{"formula": "(100)-oriented AgSbS2 surface", "sg": "Pnma", "case": "9.3 Å film", "xc": "optPBE-vdW", "theoretical direct band gap [eV]": 0.929, "measured": "bulk AgSbS2 (miargyrite, monoclinic, Cc): band gap = 1.72 eV (powder, diffuse reflectance spectroscopy)"}